SevenNet-l3i5 (machine-learned potential) predicts that LaSc4P4As (#44) has a transverse speed of sound in a polycrystal of 2.939 km/s and an elastic Debye temperature of 355.8 K.
PET-OMAD-S (machine-learned potential) predicts that LuInSe2 (#8) has a lowest optical phonon at the zone centre (negative if imaginary) of 48.91 cm⁻¹.
PBEsol+SOC predicts that WNbFe (Imma) has a density of states within about 0.2 eV of the Fermi level of 1.106 states/eV per atom, a largest spin moment on one atom of 1.111 μB and a largest orbital moment on one atom, in size of 0.128 μB.
PBEsol gives CoMn7 (#225) a volume of 10.3 Å³ per atom.
PBE0 predicts that MgZnHg4Se4Te2 (Cm) (at 4 GPa) has a calculated smallest direct gap of 1.577 eV.
PET-OMAD-S (machine-learned potential) predicts that Al2S2Te (I41md) has an elastic constant C44 of 22.69 GPa, a Poisson's ratio (Hill average) of 0.212, a longitudinal speed of sound in a polycrystal of 4.204 km/s, a transverse speed of sound in a polycrystal of 2.541 km/s and an elastic Debye temperature of 286.3 K.
HSE06 gives Rb2KAu3Bi2 (#166) a formation energy of -0.39 eV per atom.
PBEsol gives SrRhSn (#129) a volume of 25.0 Å³ per atom.
HSE06 gives YCuAl5 (P4/mmm) a density of states within about 0.2 eV of the Fermi level of 0.278 states/eV per atom.
r2SCAN-L predicts that Hf2SiPTe2 (#115) has a calculated band gap of 0.00 eV.
PBEsol predicts that Sr2N2Cl (#15) (-1% biaxial strain in the (001) plane) (remark: without LO-TO splitting) has a highest zone-center phonon frequency of 1297 cm⁻¹.
r²SCAN predicts that Ti2Pd (#129) has a volume of 16.2 Å³ per atom. Measurements on Ti2Pd (I4/mmm) find a volume of 16.00 Å³/atom (diffraction).
r2SCAN+rVV10 gives InGa5Bi6 (#156) a calculated band gap of 0.00 eV.
HSE06 predicts that HgZn3S4 (#8) (at 1.5 GPa) has a volume of 20.9 Å³ per atom.
LDA predicts that NaScCu2Cl6 (R-3) (remark: doubtful: it includes the strain energy of another functional's geometry) has a formation energy of -1.51 eV per atom.
optPBE-vdW predicts that Ir3CuAl4 (#123) has a lowest optical phonon at the zone centre (negative if imaginary) of 68.32 cm⁻¹.
PBEsol gives In4Al2As3Sb3 (P3m1) an elastic constant C44 of 20.17 GPa, a Poisson's ratio (Hill average) of 0.292, a Vickers hardness (empirical estimate) of 3.702 GPa, a longitudinal speed of sound in a polycrystal of 4.011 km/s, a transverse speed of sound in a polycrystal of 2.173 km/s and an elastic Debye temperature of 233.9 K.
vdW-DF3-opt1 predicts that MgZn3S2Te2 (#160) (on the lattice of CdZn3S2Te2) has a calculated band gap of 0.29 eV.
PET-OMat-S (machine-learned potential) gives Fe2CoNi3 (P2/m) a shear modulus (Hill average) of 83.82 GPa, a Young's modulus (Hill average) of 217.4 GPa, a Poisson's ratio (Hill average) of 0.297, a longitudinal speed of sound in a polycrystal of 5.788 km/s, a transverse speed of sound in a polycrystal of 3.112 km/s and an elastic Debye temperature of 463.9 K.
LDA gives Ag2CaSnS4 (#121) a calculated band gap of 0.84 eV.
PBEsol gives Th2NAsO (#156) (+1.5% biaxial strain in the (0001) plane) a lowest optical phonon at the zone centre (negative if imaginary) of 91.31 cm⁻¹.
SCAN predicts that RaAuSF (#129) has a formation energy of -2.01 eV per atom.
r2SCAN+D3(BJ) predicts that NbMo3Se7Te (#156) (at 4.5 GPa) has a lattice constant a of 3.320 Å, a lattice constant c of 24.91 Å, a density of 7.410 g/cm³, a mean distance to the nearest neighbour of 2.540 Å and a mean distance from the Nb site to its 6 nearest neighbours of 2.558 Å.
LDA predicts that TiAuIn (F-43m) (+3% biaxial strain in the (001) plane) has a calculated smallest direct gap of 0.529 eV.
PBEsol gives wurtzite CdTe (+2% biaxial strain in the (11-20) plane) a calculated band gap of 0.49 eV. Experimentally, CdTe (wurtzite, P63mc) has a band gap of 1.53 eV (nanostructure, micro-photoluminescence).
PBEsol gives Mg3ZnAg2 (#123) a resistivity at 300 K of 6.1 μΩ cm.
WC predicts that Zn2TiPbO6 (#146) has an elastic Debye temperature of 444.7 K.
PBEsol gives CaSiN2 (#122) a bulk modulus of 143 GPa.
r2SCAN+D3(BJ) gives NbPd3Zn2 (#123) a volume of 14.4 Å³ per atom.
r2SCAN+rVV10 predicts that In2GaF5 (#107) (+2% uniaxial strain along [110]) has a volume of 19.0 Å³ per atom.
r2SCAN-L predicts that D019 WIr3 has a formation energy of -0.33 eV per atom.
r²SCAN gives TiNb2C2 (Immm) a volume of 12.9 Å³ per atom.